DFT results

- HfMoN2 in P-6m2: SevenNet-0 (machine-learned potential) shear modulus (Hill average) 78.30 GPa, Young's modulus (Hill average) 214.3 GPa, elastic constant C11 340.5 GPa, elastic constant C12 195.9 GPa, elastic constant C13 239.5 GPa, elastic constant C33 479.4 GPa
- C5Ge2Nb3Si4 in Cm: MACE-MPA-0 (machine-learned potential) shear modulus (Hill average) 69.16 GPa, Young's modulus (Hill average) 175.3 GPa, Poisson's ratio (Hill average) 0.267, longitudinal speed of sound in a polycrystal 6.250 km/s, transverse speed of sound in a polycrystal 3.521 km/s, elastic Debye temperature 500.1 K
- Al2LuO6Sc in P21/c: MACE-MPA-0 (machine-learned potential) shear modulus (Hill average) 66.61 GPa, Young's modulus (Hill average) 173.4 GPa
- Al2MgO6Zr in P4/mmm: DFT-PBEsol shear modulus (Hill average) 121.7 GPa, Young's modulus (Hill average) 306.0 GPa, elastic constant C11 417.0 GPa, elastic constant C12 105.3 GPa, elastic constant C13 117.3 GPa
- Al3As2P in P3m1: GFN1-xTB (tight binding) shear modulus (Hill average) 31.06 GPa, Young's modulus (Hill average) 80.92 GPa, elastic constant C11 117.8 GPa, elastic constant C12 47.94 GPa, elastic constant C13 39.48 GPa, elastic constant C33 125.9 GPa
- Cu5Li3O4 in C2: MACE-MPA-0 (machine-learned potential) shear modulus (Hill average) 14.98 GPa, Young's modulus (Hill average) 42.31 GPa, Poisson's ratio (Hill average) 0.412, longitudinal speed of sound in a polycrystal 4.832 km/s, transverse speed of sound in a polycrystal 1.865 km/s, elastic Debye temperature 268.2 K
- SnSi7 in P-43m: DFT-r2SCAN shear modulus (Hill average) 60.18 GPa, Young's modulus (Hill average) 146.8 GPa, elastic constant C11 148.7 GPa, elastic constant C12 56.38 GPa, elastic constant C44 71.89 GPa
- Nb3Si8Ta in C222: PET-OMat-S (machine-learned potential) shear modulus (Hill average) 123.6 GPa, Young's modulus (Hill average) 299.2 GPa, Poisson's ratio (Hill average) 0.210, longitudinal speed of sound in a polycrystal 7.258 km/s, transverse speed of sound in a polycrystal 4.395 km/s, elastic Debye temperature 589.0 K
- AgNiPt2 in P4/mmm: EAM (force field) shear modulus (Hill average) 67.99 GPa, Young's modulus (Hill average) 185.2 GPa, elastic constant C11 275.7 GPa, elastic constant C12 190.7 GPa, elastic constant C13 196.4 GPa, elastic constant C33 291.1 GPa
- SrGe2Si2 in P-3m1: MACE-MPA-0 (machine-learned potential) shear modulus (Hill average) 14.11 GPa, Young's modulus (Hill average) 38.40 GPa, elastic constant C11 60.01 GPa, elastic constant C12 50.11 GPa, elastic constant C13 30.32 GPa, elastic constant C33 72.55 GPa
- Li3PbGaTe4 in P-43m: DFT-PBEsol shear modulus (Hill average) 8.37 GPa, Young's modulus (Hill average) 23.16 GPa, elastic constant C11 43.82 GPa, elastic constant C12 27.37 GPa, elastic constant C44 8.48 GPa
- rhombohedral LaAlO3 in R-3c: DFT-PBE shear modulus (Hill average) 62.88 GPa, Young's modulus (Hill average) 169.0 GPa, elastic constant C11 288.7 GPa, elastic constant C12 163.9 GPa, elastic constant C13 85.16 GPa [experimental value: C11 = 337 GPa (Brillouin scattering and ultrasound), C12 = 151 GPa (Brillouin scattering and ultrasound), C13 = 93 GPa (Brillouin scattering and ultrasound)]
- MgZnO2 in R-3m: DFT-PBEsol shear modulus (Hill average) 85.96 GPa, Young's modulus (Hill average) 221.3 GPa, energy relative to the R3m structure -17.47 meV/atom
- HfN2W in P-6: SevenNet-l3i5 (machine-learned potential) shear modulus (Hill average) 86.35 GPa, Young's modulus (Hill average) 235.6 GPa, elastic constant C11 388.2 GPa, elastic constant C12 278.9 GPa, elastic constant C13 204.0 GPa, elastic constant C33 458.2 GPa
- Sc2BiAlO6 in R3: MACE-MPA-0 (machine-learned potential) shear modulus (Hill average) 72.10 GPa, Young's modulus (Hill average) 185.3 GPa, elastic constant C11 274.2 GPa, elastic constant C12 132.3 GPa, elastic constant C13 79.52 GPa, elastic constant C33 197.5 GPa
- trigonal Te in P3121: PBE+D3(BJ) shear modulus (Hill average) 23.76 GPa, Young's modulus (Hill average) 58.51 GPa, elastic constant C11 54.51 GPa, elastic constant C12 12.13 GPa, elastic constant C13 33.27 GPa, elastic constant C33 86.68 GPa [experimental value: shear modulus = 16.7 GPa (A8), Young's modulus = 41.2 GPa (291 K), C11 = 32.6 GPa (at room temperature, on a single crystal), C12 = 9 GPa (single crystal, 293 K, ultrasonic), C13 = 25.7 GPa (trigonal, single crystal, 298 K), C33 = 72.2 GPa (trigonal, single crystal)]
- cinnabar HgTe in P3121: PET-MAD-S 1.6 (machine-learned potential) shear modulus (Hill average) 7.19 GPa, Young's modulus (Hill average) 18.56 GPa, elastic constant C11 24.17 GPa, elastic constant C12 5.00 GPa, elastic constant C13 12.42 GPa, elastic constant C33 29.16 GPa [experimental value: HgTe (F-43m): shear modulus = 14.7 GPa, Young's modulus = 39.4 GPa (290 K, Hill average from single-crystal stiffnesses)]
- BiKTe2 in R-3m: SevenNet-0 (machine-learned potential) shear modulus (Hill average) 11.00 GPa, Young's modulus (Hill average) 28.70 GPa, elastic constant C11 41.27 GPa, elastic constant C12 15.63 GPa, elastic constant C13 18.01 GPa, elastic constant C33 34.62 GPa
- O6PbSnY2 in R-3: MACE-MPA-0 (machine-learned potential) shear modulus (Hill average) 44.41 GPa, Young's modulus (Hill average) 116.8 GPa, elastic constant C11 199.2 GPa, elastic constant C12 106.3 GPa, elastic constant C13 51.94 GPa, elastic constant C33 154.3 GPa
- rock-salt PbSe in Fm-3m: DFT-r2SCAN shear modulus (Hill average) 29.70 GPa, Young's modulus (Hill average) 74.82 GPa, elastic constant C11 129.3 GPa, elastic constant C12 13.21 GPa, elastic constant C44 18.30 GPa, Poisson's ratio (Hill average) 0.260 [experimental value: shear modulus = 25.4 GPa, Young's modulus = 65.2 GPa (rock salt, ultrasonic sound velocity), C11 = 124 GPa (300 K), C12 = 19.7 GPa (rock salt, 77.4 K), C44 = 15.91 GPa (298 K), Poisson's ratio = 0.28]
- AlAuHf in F-43m: DFT-PBEsol shear modulus (Hill average) 63.41 GPa, Young's modulus (Hill average) 164.8 GPa, elastic constant C11 203.0 GPa, elastic constant C12 104.3 GPa, elastic constant C44 74.97 GPa
- N8Si3Ti3 in P-6: PET-OMAD-S+D3(BJ) (machine-learned potential) shear modulus (Hill average) 47.40 GPa, Young's modulus (Hill average) 130.5 GPa, elastic constant C11 226.5 GPa, elastic constant C12 160.6 GPa, elastic constant C13 118.2 GPa, elastic constant C33 356.1 GPa
- Ge3Si5Sn2 in R3m: MACE-MPA-0 (machine-learned potential) shear modulus (Hill average) 31.90 GPa, Young's modulus (Hill average) 83.17 GPa, elastic constant C11 113.5 GPa, elastic constant C12 48.88 GPa, elastic constant C13 44.37 GPa, elastic constant C33 134.2 GPa
- CrN3Ti2 in P-3m1: MACE-MPA-0 (machine-learned potential) shear modulus (Hill average) 131.9 GPa, Young's modulus (Hill average) 335.2 GPa, elastic constant C11 429.5 GPa, elastic constant C12 163.9 GPa, elastic constant C13 159.4 GPa, elastic constant C33 372.9 GPa